Calculated properties

PBEsol gives In<sub>4</sub>PAsSb<sub>2</sub> [Aem2, no. 39] (under 1 GPa pressure) a calculated energy band gap of 0.00 eV. r2SCAN gives Zn3SeTe2 [C222] (+1.5% biaxial strain in the (001) plane, other dimensions held) a hole conductivity effective mass (directional harmonic mean) of 0.305 m₀, a strain energy E<sub>s</sub> of 4.126 meV per atom and an average in-plane stress (σ<sub>xx</sub> + σ<sub>yy</sub>)/2 (tensile > 0) of 1.884 GPa. r2SCAN gives Al<sub>3</sub>NiRu<sub>2</sub> [P4/mmm, no. 123] (+0.8% [001] uniaxial strain) a mean strain normal to the load axis of -0.238 %. vdW-DF-cx+SOC predicts that FeB2 [P6/mmm] has a calculated energy band gap of 0.00 eV. When C3Cl3N3 (Pmmn) is measured, the volume is 21.63 Å³/atom (diffraction). rVV10 predicts that C<sub>3</sub>Cl<sub>3</sub>N<sub>3</sub> [C2/c, no. 15] has an atomic volume of 16.7 Å³/atom. PET-OMAD-S (machine-learned potential) predicts that Bi<sub>4</sub>Zn<sub>2</sub>CaBa [Imma, no. 74] has a ΔH<sub>f</sub> of -0.44 eV per atom. PBEsol predicts that AlGa<sub>2</sub>AgLa [I-4m2, no. 119] has a ΔH<sub>f</sub> of -0.55 eV per atom. BEEF-vdW gives NiCo<sub>2</sub>Fe<sub>5</sub> [I4/mmm, no. 139] a density of states within about 0.2 eV of the Fermi energy of 0.849 states/eV per atom, a spin polarisation of the electronic states near the Fermi level of -64.92 % and a maximum local spin moment of 2.714 μ_B. PBEsol predicts that Cu<sub>2</sub>K<sub>4</sub>PSb [Amm2, no. 38] has a G<sub>VRH</sub> of 9.47 GPa, a VRH-averaged elastic modulus E of 24.79 GPa, a Hill-averaged Poisson ratio of 0.309, a speed of sound (longitudinal, polycrystalline) of 3.294 km/s and a transverse wave speed c<sub>T</sub> in a polycrystalline solid of 1.733 km/s. r2SCAN predicts that BeNaKGeBr<sub>6</sub> [R3, no. 146] has a ΔH<sub>f</sub> of -1.37 eV per atom. PBEsol predicts that CuAgW<sub>2</sub>Nb<sub>4</sub> [R-3m, no. 166] (remark: without LO-TO splitting) has a highest Γ-point phonon frequency of 211 1/cm. SCAN gives CS<sub>2</sub> [P-3m1, no. 164] a density of states within about 0.2 eV of the Fermi energy of 0.348 states/eV per atom and a mean magnitude of the group velocity on the Fermi surface of 7.601 10⁵ m/s. r2SCAN predicts that AlIrTiCa [F-43m, no. 216] has a length of lattice vector a of 6.455 Å, a density ρ of 7.585 g/cm³ and an average nearest-neighbour interatomic distance of 2.795 Å. LDA gives AgC<sub>2</sub>N<sub>3</sub> [Cmcm, no. 63] a conduction-band effective mass of 0.33 m₀. r2SCAN gives Nb3Ru4Ni [I4/mmm] a density of states within about 0.2 eV of the Fermi energy of 0.766 states/eV per atom, a spin polarisation of the electronic states near the Fermi level of -70.47 % and a maximum local spin moment of 0.443 μ_B. PET-OMAD-S (machine-learned potential) gives Na<sub>4</sub>Si<sub>3</sub>Ge [Pmm2, no. 25] (+1% (010) biaxial strain) an atomic volume of 23.9 Å³/atom. MACE-MPA-0+D3(BJ) (machine-learned potential) gives LiCsTeBr<sub>4</sub>Cl<sub>2</sub> [C2, no. 5] a G<sub>VRH</sub> of 4.03 GPa, a VRH-averaged elastic modulus E of 10.82 GPa, a Hill-averaged Poisson ratio of 0.343, a speed of sound (longitudinal, polycrystalline) of 2.237 km/s, a transverse wave speed c<sub>T</sub> in a polycrystalline solid of 1.093 km/s and a θ<sub>D</sub> from elastic constants of 110.7 K. BEEF-vdW gives Nb<sub>4</sub>Li<sub>4</sub>SO<sub>7</sub> [Cm, no. 8] (+1.5% (001) biaxial strain) a hole conductivity effective mass (directional harmonic mean) of 0.754 m₀. PBEsol+D3(BJ) predicts that C<sub>8</sub>H<sub>8</sub>N<sub>2</sub>O<sub>2</sub> [C2/c, no. 15] (under 1.5 GPa pressure) has a hole conductivity effective mass (directional harmonic mean) of 2.934 m₀. PET-OMat-S (machine-learned potential) gives Ni<sub>2</sub>Nb [Fd-3m, no. 227] an atomic volume of 13.0 Å³/atom. LDA predicts that Ga<sub>4</sub>AgNi [P4/mmm, no. 123] (-1% [001] uniaxial strain) has a calculated energy band gap of 0.00 eV. Measurements on unstrained AgGaS2 (chalcopyrite, I-42d) find a band gap of 2.7 eV (298 K). HSE06 gives AgGaS2 [P3m1] (-3% uniaxial strain along [11-20]) a calculated energy band gap of 1.64 eV. PBEsol gives ZnMg<sub>2</sub>BN<sub>3</sub> [P6<sub>3</sub>/mmc, no. 194] (-1.5% (0001) biaxial strain) a hole conductivity effective mass (directional harmonic mean) of 0.436 m₀, a strain energy E<sub>s</sub> of 4.671 meV per atom and an average in-plane stress (σ<sub>xx</sub> + σ<sub>yy</sub>)/2 (tensile > 0) of -4.125 GPa. HSE06 predicts that YIn2Ga2As5 [Immm] has a calculated energy band gap of 0.00 eV. MACE-MPA-0 (machine-learned potential) gives Zn<sub>4</sub>Au<sub>5</sub>Hf [P4/mmm, no. 123] (+1% (001) biaxial strain) a strain energy E<sub>s</sub> of 0.728 meV per atom and an average in-plane stress (σ<sub>xx</sub> + σ<sub>yy</sub>)/2 (tensile > 0) of 0.701 GPa. r2SCAN gives NaBrI<sub>6</sub> [R-3m, no. 166] a conduction-band effective mass of 0.21 m₀. PBEsol gives Ta<sub>2</sub>SrPb<sub>3</sub>S<sub>9</sub> [P-3m1, no. 164] a calculated energy band gap of 0.51 eV. r2SCAN predicts that Ni<sub>3</sub>PtFe<sub>2</sub>Re<sub>4</sub> [P4mm, no. 99] has a density of states within about 0.2 eV of the Fermi energy of 0.847 states/eV per atom, a spin polarisation of the electronic states near the Fermi level of 7.28 % and a maximum local spin moment of 2.567 μ_B. SevenNet-l3i5 (machine-learned potential) predicts that Ba2ZnO3 [P-3m1] has a lowest zone-centre optic mode frequency (negative when imaginary) of -89.69 1/cm. r2SCAN gives UO<sub>2</sub>H<sub>2</sub> [R-3m, no. 166] a calculated E<sub>g</sub> (direct) of 2.600 eV. PBEsol gives NiMnTe<sub>2</sub>O<sub>8</sub> [P-3m1, no. 164] (with the lattice vectors of MnNiSe<sub>2</sub>O<sub>8</sub>) a magnetic moment of 0.58 μ_B/atom. When unstrained MnPd (P4/mmm) is measured, the volume is 14.84 Å³/atom (diffraction). optB86b-vdW predicts that MnPd [P4/mmm] (-0.75% uniaxial strain along [001]) has an atomic volume of 14.2 Å³/atom.